Calculated properties

r2SCAN meta-GGA run on SrAu2GeO4 [No. 23] finished: calculated band gap = 0.49 eV
HSE12s run on AgTl5 [No. 140] finished: volume = 29.2 Å³/atom
r2SCAN meta-GGA run on ZnIn2GeO6 [R3], -2.4% uniaxial strain along [0001] finished: energy relative to the unstrained cell = 3.970 meV/atom, uniaxial stress, positive in tension = -4.408 GPa
PBEsol+DMFT run on AgCrRh2 [No. 123] finished: calculated band gap = 0.00 eV
MS2 run on NbPt6Ga [No. 123] finished: energy of formation = -0.61 eV/atom
vdW-DF-cx run on KNaLiAg3P2 [R3m] finished: hole mass (harmonic mean over directions) = 0.217 m_e
r2SCAN meta-GGA run on Fe4Co8Al3Si [Pm-3m] finished: calculated band gap = 0.00 eV
PET-MAD-S 1.6 (machine-learned potential) run on cubic vanadium monocarbide finished: volume = 8.9 Å³/atom; vs measured: volume 9.14 Å³/atom (diffraction)
SevenNet-l3i5 (machine-learned potential) run on ZrCo3 [Pm-3m] finished: lowest optical phonon at the zone centre (negative if imaginary) = 104.1 cm⁻¹
DD-r2SCANH run on ordered AlP0.625As0.375 [No. 38], lattice fixed to that of Al8P5Sb3 finished: calculated smallest direct gap = 2.546 eV
r2SCAN meta-GGA run on Nd2MnReSn2 [No. 115], 4.5 GPa (remark: doubtful: the cell isn't fully relaxed) finished: density of states within about 0.2 eV of the Fermi level = 1.170 states/eV per atom, spin polarisation near the Fermi level = 36.07 %, largest spin moment on one atom = 3.694 μB
DFT (PBEsol) run on CeZnPb [P63/mmc] finished: density = 9.572 g/cm³, mean distance to the nearest neighbour = 2.954 Å, lattice constant a = 4.814 Å, lattice constant c = 7.134 Å, mean distance from the Pb site to its 3 nearest neighbours = 2.779 Å
DFT-LDA run on NbV2S2Se4 [No. 156], FM ordering (remark: doubtful) finished: net moment = 0.18 μB/atom
r2SCAN+D3(BJ) run on HfZrVTe6 [No. 146] finished: energy of formation = -0.81 eV/atom
TPSSh run on Cs2TiClBr5 [No. 107], lattice fixed to that of Cs2HfClBr5 finished: calculated smallest direct gap = 2.538 eV
vdW-DF-C09 run on PdNi2CoIn2 [No. 65] finished: density of states within about 0.2 eV of the Fermi level = 1.125 states/eV per atom, spin polarisation near the Fermi level = -55.36 %, largest spin moment on one atom = 2.012 μB
RS-DDH run on In2Si2O7 [Fd-3m], at 10 GPa finished: calculated band gap = 4.78 eV
PET-OMAD-S (machine-learned potential) run on La2Ir3CuGa4 [No. 115], (110) in-plane biaxial strain of -1% finished: energy relative to the unstrained cell = -0.029 meV/atom, mean in-plane stress, positive in tension = 0.054 GPa
r2SCAN meta-GGA run on V10Ru [C2/m], +2% biaxial strain in the (001) plane finished: longest distance from V to its first shell of neighbours = 2.649 Å, strain normal to the (001) plane = -2.914 %
SCAN run on Ba10N4SeS3 [P1] (remark: doubtful: it includes the strain energy of another functional's geometry) finished: energy of formation = -1.35 eV/atom
r2SCAN meta-GGA run on ordered CdPbSSe0.5Te0.5 [No. 38] finished: volume = 31.7 Å³/atom
DFT (PBEsol) run on Ag2CuIn2 [C2/m], +3% biaxial strain in the (010) plane finished: density of states within about 0.2 eV of the Fermi level = 0.312 states/eV per atom, energy relative to the unstrained cell = 11.62 meV/atom, mean in-plane stress, positive in tension = 3.104 GPa
DFT (PBEsol) run on Sn3CdS4 [No. 221] finished: bulk modulus = 65 GPa
r2SCAN+rVV10 run on NbPt2Se4Te2 [No. 8], +1% [010] uniaxial strain finished: lattice constant a = 19.08 Å, lattice constant b = 3.741 Å, lattice constant c = 6.014 Å, density = 8.163 g/cm³, mean distance to the nearest neighbour = 2.549 Å, shortest distance from Se to its first shell of neighbours = 2.444 Å